{"formula": "Fe2Co2Cu5Au3 intermetallic", "sg": "#8", "case": "ε_biax = -1% in the (001) plane", "xc": "PBEsol", "atomic volume [Å³ per atom]": 12.7}
{"formula": "In3GaAs2Sb2", "sg": "#6", "xc": "MACE-MPA-0 (machine-learned potential)", "atomic volume [Å³ per atom]": 31.5}
{"formula": "Mg4Pt2PdAg intermetallic", "sg": "#166", "xc": "rev-vdW-DF2", "atomic volume [Å³ per atom]": 16.4}
{"formula": "Nb5Ge3 (niobium germanide)", "sg": "#140", "case": "P = 10 GPa", "xc": "HSE06", "atomic volume [Å³ per atom]": 15.9}
{"formula": "Ti4PbSiN2", "sg": "#10", "xc": "HISS", "atomic volume [Å³ per atom]": 13.5}
{"formula": "LiHg2AlSe4 (lithium mercury aluminum selenide)", "sg": "#82", "xc": "r2SCAN+D3(BJ)", "atomic volume [Å³ per atom]": 25.6}
{"formula": "NiPt5", "sg": "P4/mmm", "xc": "MACE-MPA-0 (machine-learned potential)", "atomic volume [Å³ per atom]": 15.0}
{"formula": "Mn4CoPd15", "sg": "P4/mmm", "xc": "MACE-MPA-0 (machine-learned potential)", "atomic volume [Å³ per atom]": 15.3}
{"formula": "CoPtNi6 intermetallic", "sg": "#187", "xc": "r2SCAN", "atomic volume [Å³ per atom]": 11.3}
{"formula": "LiMgPtBi intermetallic", "sg": "#216", "xc": "PBEsol", "atomic volume [Å³ per atom]": 18.2}
{"formula": "gamma-titanium monoaluminide", "xc": "SCAN+rVV10", "atomic volume [Å³ per atom]": 16.0}
{"formula": "W3VS6Te2", "sg": "Imm2", "xc": "rVV10", "atomic volume [Å³ per atom]": 20.4}
{"formula": "La2In2SeS5", "sg": "#8", "xc": "rev-vdW-DF2", "atomic volume [Å³ per atom]": 27.3}
{"formula": "CaPdSb (calcium palladium antimonide)", "sg": "#194", "xc": "PBEsol", "atomic volume [Å³ per atom]": 23.7}
{"formula": "AlB2-type chromium diboride", "sg": "#191", "case": "ε_biax = -1% in the (0001) plane", "measured": "unstrained CrB2 (P6/mmm): volume = 7.82 Å³/atom (diffraction)", "xc": "vdW-DF2", "atomic volume [Å³ per atom]": 7.8}
{"formula": "CdSr2RhO5 (cadmium strontium rhodium oxide)", "sg": "#71", "case": "ε_biax = -1.5% in the (001) plane", "xc": "MACE-MPA-0 (machine-learned potential)", "atomic volume [Å³ per atom]": 14.5}
{"formula": "Ag2ZnSiS4", "sg": "#7", "case": "+0.5% strain applied along the [001] axis", "xc": "HSE06", "atomic volume [Å³ per atom]": 21.1}
{"formula": "SrTiH4", "sg": "R-3m", "xc": "vdW-DF-cx", "atomic volume [Å³ per atom]": 10.5}
{"formula": "K2Te5 (potassium telluride)", "sg": "#12", "xc": "PBEsol", "atomic volume [Å³ per atom]": 36.0}
{"formula": "RbTlCu2H4 (rubidium thallium copper hydride)", "sg": "#216", "xc": "PET-OMat-S (machine-learned potential)", "atomic volume [Å³ per atom]": 14.4}
{"formula": "Ta3O8 (tantalum oxide)", "sg": "#51", "case": "-0.75% strain applied along the [010] axis", "measured": "unstrained Ta3O8 (Pmma): volume = 13.02 Å³/atom (diffraction)", "xc": "SevenNet-l3i5 (machine-learned potential)", "atomic volume [Å³ per atom]": 13.8}
{"formula": "TiMnTe4 (titanium manganese telluride)", "sg": "#12", "case": "P = 4 GPa", "xc": "r2SCAN+rVV10", "atomic volume [Å³ per atom]": 24.8}
{"formula": "SrSn3Ti4O12 (strontium tin titanium oxide)", "sg": "#38", "case": "-0.5% strain applied along the [010] axis", "xc": "r2SCAN", "atomic volume [Å³ per atom]": 13.3}
{"formula": "LaFI2", "sg": "#160", "xc": "SCAN+rVV10", "atomic volume [Å³ per atom]": 31.3}
{"formula": "Pb3STeSe", "sg": "#12", "case": "ε_biax = -2.4% in the (100) plane", "xc": "PBEsol", "atomic volume [Å³ per atom]": 28.4}
{"formula": "SnIn2GeP4", "sg": "#42", "xc": "PBEsol", "atomic volume [Å³ per atom]": 23.4}
{"formula": "TiFeN (titanium iron nitride)", "sg": "#129", "xc": "PBEsol", "atomic volume [Å³ per atom]": 10.0}
{"formula": "VSnS3Se", "sg": "#46", "case": "ε_biax = +2% in the (001) plane", "xc": "r2SCAN", "atomic volume [Å³ per atom]": 23.0}
{"formula": "ZrPt3S8", "sg": "P-3m1", "xc": "rev-vdW-DF2", "atomic volume [Å³ per atom]": 19.2}
{"formula": "xenon", "sg": "#194", "case": "P = 4 GPa", "xc": "PET-OMAD-S+D3(BJ) (machine-learned potential)", "atomic volume [Å³ per atom]": 38.2}
{"formula": "tetragonal strontium titanium oxide", "sg": "#140", "case": "ε_biax = -2% in the (001) plane", "measured": "unstrained SrTiO3 (I4/mcm): volume = 11.84 Å³/atom (diffraction)", "xc": "rigid-ion Morse (force field)", "remark": "doubtful", "atomic volume [Å³ per atom]": 11.8}
{"formula": "LiTlGeF6", "sg": "#216", "xc": "r2SCAN+rVV10", "atomic volume [Å³ per atom]": 13.9}